First-principles data

| Crystal | Space group | System | Theory | Remark | Calculated smallest direct gap [eV] | measured |
|---|---|---|---|---|---|---|
| Y2SSe2(010) slab | Immm | thickness t = 5.6 Å | r2SCAN | - | 2.214 | - |
| CdSnZn2Te4 | I-4 | - | r²SCAN+rVV10 | - | 1.464 | - |
| ordered Hg0.25Zn0.75Se(11-20) slab | P3m1 | thickness t = 10.1 Å | optB88-vdW | - | 1.423 | - |
| BaSr5O6(010) slab | C2/m | thickness t = 11.0 Å | HSE06 | - | 2.776 | - |
| Hf2TiSiC4 | P3m1 | (11-20) surface, 5.1 Å film | HSE06 | - | 0.942 | - |
| Sr2GaSbP | P21/m | (010) surface, 4.4 Å film | r²SCAN+SOC | - | 0.270 | - |
| ordered InP0.2As0.8(010) slab | Imm2 | thickness t = 10.7 Å | evGW0@r²SCAN | - | 1.711 | - |
| ordered Ga0.6Al0.4P0.4Sb0.6(11-20) slab | R3m | thickness t = 4.1 Å | HSE06 | - | 2.310 | - |
| Na2Tl3Br5(110) slab | C2/m | thickness t = 8.4 Å | PBEsol | - | 2.962 | - |
| Rb2LiRhBr6(11-20) slab | P-3m1 | thickness t = 7.3 Å | HISS | - | 3.887 | - |
| SnFBr | P2_1/m | free-standing 2D crystal, layer count 1 | rVV10 | - | 2.456 | - |
| tin(II) sulfide | Cmc2_1 | free-standing 2D crystal, layer count 1 | HSE06 | - | 2.340 | bulk SnS (alpha-SnS, orthorhombic Pnma): smallest direct gap 1.3 eV (single crystal, 300 K, spectroscopic ellipsometry) |
| silver aluminum diselenide(10-10) slab | R-3m | thickness t = 6.4 Å | HSE12 | - | 0.996 | bulk AgAlSe2 (chalcopyrite, I-42d): band gap 2.55 eV |
| LiSb3O4Cl2(110) slab | Amm2 | thickness t = 3.7 Å | HISS | - | 4.413 | - |
| ordered Mg0.2Cd0.8O(100) slab | I-4 | thickness t = 15.7 Å | PBEsol | doubtful: the gap is so narrow that the bands may be crossed or inverted | 0.161 | - |
| Rb2HgGeSe4 | - | (001) film, about 14 Å thick (on the ordered crystal's own axes), with Te for the outermost Se | HSE06 | doubtful: the cells may differ in a second way, such as a distortion that only some of them made, so their differences needn't come from the stated change | 1.425 | - |